With DFT (r2SCAN), we obtain for Ga5Bi (Cmmm) a plasma frequency of 8.92 eV, a rms Fermi velocity of 12.9 ×10⁵ m/s, a resistivity times mean free path of 8.38 ×10⁻¹⁶ Ω m², a lowest plasma frequency of 8.52 eV, a highest plasma frequency of 9.24 eV and a resistivity times mean free path along best axis of 7.76 ×10⁻¹⁶ Ω m². With DFT (r2SCAN), we obtain for NbCoNiGa (F-43m) a plasma frequency of 1.39 eV, a rms Fermi velocity of 1.39 ×10⁵ m/s and a resistivity times mean free path of 45.1 ×10⁻¹⁶ Ω m². With DFT (r2SCAN), we obtain for Y6P5Te (C2/m) a plasma frequency of 3.22 eV, a rms Fermi velocity of 7.47 ×10⁵ m/s, a resistivity times mean free path of 36.0 ×10⁻¹⁶ Ω m², a lowest plasma frequency of 3.11 eV, a highest plasma frequency of 3.34 eV and a resistivity times mean free path along best axis of 33.1 ×10⁻¹⁶ Ω m². Calculations on Pd8CuAl2 (C2/m) with DFT (r2SCAN) yield a plasma frequency of 4.82 eV, a rms Fermi velocity of 5.93 ×10⁵ m/s, a resistivity times mean free path of 13.9 ×10⁻¹⁶ Ω m², a lowest plasma frequency of 4.08 eV, a highest plasma frequency of 5.22 eV and a resistivity times mean free path along best axis of 12.3 ×10⁻¹⁶ Ω m². Calculations on Y5Al3 (I4/mcm) with DFT (r2SCAN) yield a plasma frequency of 2.34 eV, a rms Fermi velocity of 2.76 ×10⁵ m/s, a resistivity times mean free path of 26.6 ×10⁻¹⁶ Ω m², a lowest plasma frequency of 1.76 eV, a highest plasma frequency of 3.20 eV and a resistivity times mean free path along best axis of 15.1 ×10⁻¹⁶ Ω m². Calculations on Zr12Co6In (Im-3) with DFT (r2SCAN) yield a plasma frequency of 2.00 eV, a rms Fermi velocity of 1.58 ×10⁵ m/s and a resistivity times mean free path of 22.3 ×10⁻¹⁶ Ω m². Calculations on SrCrIrP2 (I-4m2) with DFT (r2SCAN) yield a plasma frequency of 3.24 eV, a rms Fermi velocity of 4.67 ×10⁵ m/s, a resistivity times mean free path of 22.5 ×10⁻¹⁶ Ω m², a lowest plasma frequency of 2.03 eV, a highest plasma frequency of 3.70 eV and a resistivity times mean free path along best axis of 17.5 ×10⁻¹⁶ Ω m². Calculations on La4Ag2S (C2/m) with DFT (r2SCAN) yield a plasma frequency of 2.28 eV, a rms Fermi velocity of 2.70 ×10⁵ m/s, a resistivity times mean free path of 27.6 ×10⁻¹⁶ Ω m², a lowest plasma frequency of 1.75 eV, a highest plasma frequency of 2.72 eV and a resistivity times mean free path along best axis of 19.9 ×10⁻¹⁶ Ω m². With DFT (r2SCAN), we obtain for La2Rh4PdSb3 (P-4m2) a plasma frequency of 2.82 eV, a rms Fermi velocity of 3.47 ×10⁵ m/s, a resistivity times mean free path of 23.9 ×10⁻¹⁶ Ω m², a lowest plasma frequency of 1.88 eV, a highest plasma frequency of 3.18 eV and a resistivity times mean free path along best axis of 18.8 ×10⁻¹⁶ Ω m². Calculations on MnRh2Al8 (Immm) with DFT (r2SCAN) yield a plasma frequency of 2.78 eV, a rms Fermi velocity of 4.65 ×10⁵ m/s, a resistivity times mean free path of 32.7 ×10⁻¹⁶ Ω m², a lowest plasma frequency of 1.70 eV, a highest plasma frequency of 3.95 eV and a resistivity times mean free path along best axis of 18.3 ×10⁻¹⁶ Ω m². With DFT (r2SCAN), we obtain for MgCu2Au6 (C2/m) a plasma frequency of 7.00 eV, a rms Fermi velocity of 10.7 ×10⁵ m/s, a resistivity times mean free path of 11.2 ×10⁻¹⁶ Ω m², a lowest plasma frequency of 6.13 eV, a highest plasma frequency of 7.40 eV and a resistivity times mean free path along best axis of 10.3 ×10⁻¹⁶ Ω m². Calculations on Ni5RhCu2 (Immm) with DFT (r2SCAN) yield a plasma frequency of 5.39 eV, a rms Fermi velocity of 3.61 ×10⁵ m/s, a resistivity times mean free path of 7.41 ×10⁻¹⁶ Ω m², a lowest plasma frequency of 5.33 eV, a highest plasma frequency of 5.50 eV and a resistivity times mean free path along best axis of 6.89 ×10⁻¹⁶ Ω m². With DFT (r2SCAN), we obtain for KOs2O6 (P-1) a plasma frequency of 1.43 eV, a rms Fermi velocity of 1.92 ×10⁵ m/s, a resistivity times mean free path of 50.1 ×10⁻¹⁶ Ω m², a lowest plasma frequency of 1.13 eV, a highest plasma frequency of 1.82 eV and a resistivity times mean free path along best axis of 32.7 ×10⁻¹⁶ Ω m². Calculations on CsSe2 (C2/c) with r2SCAN+rVV10 yield a plasma frequency of 1.36 eV, a rms Fermi velocity of 5.88 ×10⁵ m/s, a resistivity times mean free path of 167 ×10⁻¹⁶ Ω m², a lowest plasma frequency of 0.41 eV, a highest plasma frequency of 2.22 eV and a resistivity times mean free path along best axis of 66.4 ×10⁻¹⁶ Ω m². Calculations on K3AgAu2Cl9 (P-3m1) with r2SCAN+rVV10 yield a plasma frequency of 2.65 eV, a rms Fermi velocity of 6.95 ×10⁵ m/s, a resistivity times mean free path of 50.8 ×10⁻¹⁶ Ω m², a lowest plasma frequency of 2.22 eV, a highest plasma frequency of 2.84 eV and a resistivity times mean free path along best axis of 45.3 ×10⁻¹⁶ Ω m². With DFT (r2SCAN), we obtain for Ca3Rh7B2 (R-3m) a plasma frequency of 3.51 eV, a rms Fermi velocity of 3.47 ×10⁵ m/s, a resistivity times mean free path of 15.0 ×10⁻¹⁶ Ω m², a lowest plasma frequency of 3.02 eV, a highest plasma frequency of 4.32 eV and a resistivity times mean free path along best axis of 9.69 ×10⁻¹⁶ Ω m². Calculations on TiCuSi (P-62m) with DFT (r2SCAN) yield a plasma frequency of 1.18 eV, a rms Fermi velocity of 1.86 ×10⁵ m/s, a resistivity times mean free path of 69.6 ×10⁻¹⁶ Ω m², a lowest plasma frequency of 1.15 eV, a highest plasma frequency of 1.24 eV and a resistivity times mean free path along best axis of 64.4 ×10⁻¹⁶ Ω m². With r2SCAN+rVV10, we obtain for Ba4AgTlI2 (P2/m) a plasma frequency of 1.65 eV, a rms Fermi velocity of 2.98 ×10⁵ m/s, a resistivity times mean free path of 58.4 ×10⁻¹⁶ Ω m², a lowest plasma frequency of 0.97 eV, a highest plasma frequency of 2.14 eV and a resistivity times mean free path along best axis of 40.6 ×10⁻¹⁶ Ω m². Calculations on BaAg6Ge2 (P4/mmm) with DFT (r2SCAN) yield a plasma frequency of 5.07 eV, a rms Fermi velocity of 8.44 ×10⁵ m/s, a resistivity times mean free path of 16.8 ×10⁻¹⁶ Ω m², a lowest plasma frequency of 4.92 eV, a highest plasma frequency of 5.36 eV and a resistivity times mean free path along best axis of 16.3 ×10⁻¹⁶ Ω m². Calculations on Sr2GaBiSb (Pmmn) with r2SCAN+rVV10 yield a plasma frequency of 3.53 eV, a rms Fermi velocity of 6.94 ×10⁵ m/s, a resistivity times mean free path of 31.2 ×10⁻¹⁶ Ω m², a lowest plasma frequency of 0.91 eV, a highest plasma frequency of 5.48 eV and a resistivity times mean free path along best axis of 15.2 ×10⁻¹⁶ Ω m². Calculations on Mg4CoIn (Immm) with DFT (r2SCAN) yield a plasma frequency of 2.77 eV, a rms Fermi velocity of 5.32 ×10⁵ m/s, a resistivity times mean free path of 37.1 ×10⁻¹⁶ Ω m², a lowest plasma frequency of 2.36 eV, a highest plasma frequency of 3.14 eV and a resistivity times mean free path along best axis of 29.0 ×10⁻¹⁶ Ω m². With DFT (r2SCAN), we obtain for Ti4Co3Rh (R-3m) a plasma frequency of 3.64 eV, a rms Fermi velocity of 3.22 ×10⁵ m/s, a resistivity times mean free path of 13.2 ×10⁻¹⁶ Ω m², a lowest plasma frequency of 3.58 eV, a highest plasma frequency of 3.76 eV and a resistivity times mean free path along best axis of 12.4 ×10⁻¹⁶ Ω m². With DFT (r2SCAN), we obtain for tantalum disilicide (TaSi2) (I4/mmm) a plasma frequency of 5.88 eV, a rms Fermi velocity of 8.70 ×10⁵ m/s, a resistivity times mean free path of 12.8 ×10⁻¹⁶ Ω m², a lowest plasma frequency of 5.10 eV, a highest plasma frequency of 6.24 eV and a resistivity times mean free path along best axis of 11.7 ×10⁻¹⁶ Ω m². Experimentally, TaSi2 (P6222) has a plasma energy of 2.6 eV (Drude fit to optical constants). Calculations on Ca2RuAl3 (R-3m) with DFT (r2SCAN) yield a plasma frequency of 4.05 eV, a rms Fermi velocity of 4.47 ×10⁵ m/s, a resistivity times mean free path of 14.5 ×10⁻¹⁶ Ω m², a lowest plasma frequency of 3.75 eV, a highest plasma frequency of 4.60 eV and a resistivity times mean free path along best axis of 11.4 ×10⁻¹⁶ Ω m². With DFT (r2SCAN), we obtain for TiCoIr6 (P4/mmm) a plasma frequency of 3.84 eV, a rms Fermi velocity of 3.16 ×10⁵ m/s, a resistivity times mean free path of 12.7 ×10⁻¹⁶ Ω m², a lowest plasma frequency of 3.69 eV, a highest plasma frequency of 4.12 eV and a resistivity times mean free path along best axis of 10.9 ×10⁻¹⁶ Ω m². Calculations on SrMgSn2 (Pnma) with DFT (r2SCAN) yield a plasma frequency of 1.69 eV, a rms Fermi velocity of 4.10 ×10⁵ m/s, a resistivity times mean free path of 78.0 ×10⁻¹⁶ Ω m², a lowest plasma frequency of 0.96 eV, a highest plasma frequency of 2.41 eV and a resistivity times mean free path along best axis of 43.5 ×10⁻¹⁶ Ω m². With DFT (r2SCAN), we obtain for Nb7Ga3 (C2/m) a plasma frequency of 2.83 eV, a rms Fermi velocity of 2.92 ×10⁵ m/s, a resistivity times mean free path of 19.7 ×10⁻¹⁶ Ω m², a lowest plasma frequency of 2.58 eV, a highest plasma frequency of 2.96 eV and a resistivity times mean free path along best axis of 18.3 ×10⁻¹⁶ Ω m². With DFT (r2SCAN), we obtain for SrPt5Ga3 (Cmcm) a plasma frequency of 3.47 eV, a rms Fermi velocity of 4.86 ×10⁵ m/s, a resistivity times mean free path of 21.2 ×10⁻¹⁶ Ω m², a lowest plasma frequency of 2.94 eV, a highest plasma frequency of 3.78 eV and a resistivity times mean free path along best axis of 17.7 ×10⁻¹⁶ Ω m². With DFT (r2SCAN), we obtain for LaPd2Pt3 (P6/mmm) a plasma frequency of 4.62 eV, a rms Fermi velocity of 4.64 ×10⁵ m/s, a resistivity times mean free path of 11.6 ×10⁻¹⁶ Ω m², a lowest plasma frequency of 4.32 eV, a highest plasma frequency of 5.16 eV and a resistivity times mean free path along best axis of 8.32 ×10⁻¹⁶ Ω m². With DFT (r2SCAN), we obtain for Hf6PdCu (I4/mmm) a plasma frequency of 3.05 eV, a rms Fermi velocity of 3.07 ×10⁵ m/s, a resistivity times mean free path of 18.3 ×10⁻¹⁶ Ω m², a lowest plasma frequency of 2.85 eV, a highest plasma frequency of 3.15 eV and a resistivity times mean free path along best axis of 16.7 ×10⁻¹⁶ Ω m². Calculations on Ca2ZnGa7 (P-4m2) with DFT (r2SCAN) yield a plasma frequency of 4.91 eV, a rms Fermi velocity of 9.20 ×10⁵ m/s, a resistivity times mean free path of 20.0 ×10⁻¹⁶ Ω m², a lowest plasma frequency of 2.56 eV, a highest plasma frequency of 5.73 eV and a resistivity times mean free path along best axis of 15.1 ×10⁻¹⁶ Ω m². Calculations on Ag5Au2Zn4 (C2/m) with DFT (r2SCAN) yield a plasma frequency of 7.56 eV, a rms Fermi velocity of 12.3 ×10⁵ m/s, a resistivity times mean free path of 10.9 ×10⁻¹⁶ Ω m², a lowest plasma frequency of 6.92 eV, a highest plasma frequency of 7.89 eV and a resistivity times mean free path along best axis of 10.1 ×10⁻¹⁶ Ω m².